Calculated properties

Crystal, Symmetry, System, Functional, Remark, Static dielectric constant ε0, experiment
ordered Sn0.25Ge0.5Si0.25S2, P-4, -, GGA-PBEsol, -, 9.3, -
rhombohedral KNbO3, R3m, "+2% biaxial strain in the (0001) plane, other dimensions held", GGA-PBEsol, -, 29.5, "unstrained KNbO3 (Amm2): static permittivity 700 (293 K, approximate value)"
InAl4PAs4, R3m, -0.75% uniaxial strain along [0001], GGA-PBEsol, doubtful, 12.2, -
CdZn2Se3, Imm2, -, r²SCAN, -, 9.8, -
Ruddlesden-Popper Sr2TiO4, I4/mmm, +1.5% shear strain between [100] and [001], r²SCAN, -, 59.1, "unstrained Sr2TiO4 (tetragonal Ruddlesden-Popper n=1, I4/mmm): static permittivity 39.41 (ceramic, Hakki-Coleman dielectric resonator)"
ordered Ga0.2Al0.8N, Immm, -, GGA-PBEsol, -, 22.1, -
Rb4BeP2, R-3m, -, r²SCAN, -, 7.9, -
CsCuTe, P-6m2, -, GGA-PBEsol, doubtful, 10.7, -
K3NbS4, I-43m, lattice fixed to that of Tl3NbS4, GGA-PBEsol, -, 9.4, -
CsCdTlCl6, P312, -1.5% biaxial strain in the (0001) plane, GGA-PBEsol, -, 7.3, -
Cu2GaBTe4, I-4, -0.5% uniaxial deformation along [100], GGA-PBEsol, doubtful, 14.4, -
ordered Hf0.5Zr0.5O2, Pmn21, "uniaxial ε_[100] = +3%, ε⊥ = 0", r²SCAN, -, 30.8, "Hf0.5Zr0.5O2 (alloy): static permittivity 61 (10 nm film, 1 kHz, zero bias, oxygen-deficient (0.1 s ozone dose), mixed orthorhombic/tetragonal, small-signal capacitance)"
silver aluminum sulfide, R-3m, -, r²SCAN, -, 9.4, -
CuGaCl4, I-4, -, r²SCAN, -, 4.8, -
ScCl3, Pm-3m, -, r²SCAN, -, 18.3, -
Cd6HfO8, Fm-3m, -, r²SCAN, doubtful, 15.5, -